[r2SCAN+D3(BJ)] C6H8B2Te4 in P-1, at 1 GPa: atomic volume = 15.0 Å3/atom
[GGA-PBEsol] Ir-In-Al compound Ir5InAl4 in P4/mmm, #123: N(E) within ~0.2 eV of E_F = 0.241 states/eV per atom, shear modulus (VRH average) = 110.3 GPa, Young's modulus E in the Hill approximation = 285.6 GPa, elastic stiffness coefficient c11 = 401.1 GPa, elastic stiffness coefficient c12 = 132.4 GPa, elastic stiffness coefficient c13 = 169.8 GPa
[r²SCAN] AlCuSeS in P-4, #81: atomic volume = 19.9 Å3/atom
[vdW-DF-cx] W4C3 (tungsten carbide) in R-3m, #166: atomic volume = 11.3 Å3/atom
[GGA-PBEsol] CoSi2 (cobalt silicide) in P6/mmm, #191: atomic volume = 12.2 Å3/atom [experiment: CoSi2 (Fm-3m): volume = 12.87 Å³/atom (diffraction)]
[HISS+SOC] C5H8Te3 in C2/c, #15, under an applied pressure of 6 GPa: theoretical E_g (direct) = 0.585 eV
[SevenNet-0 (machine-learned potential)] WMo3N4 (tungsten molybdenum nitride) in C2/m, #12 (remark: without LO-TO splitting): highest-frequency Γ mode without LO–TO splitting = 713 cm⁻¹
[r²SCAN] Mg-Mo-Ni-Rh compound Mg2Mo4NiRh5 in I4/mmm, #139, biaxial ε_∥ = -2%, (001) plane: ε_zz (z normal to the (001) plane) = 2.015 %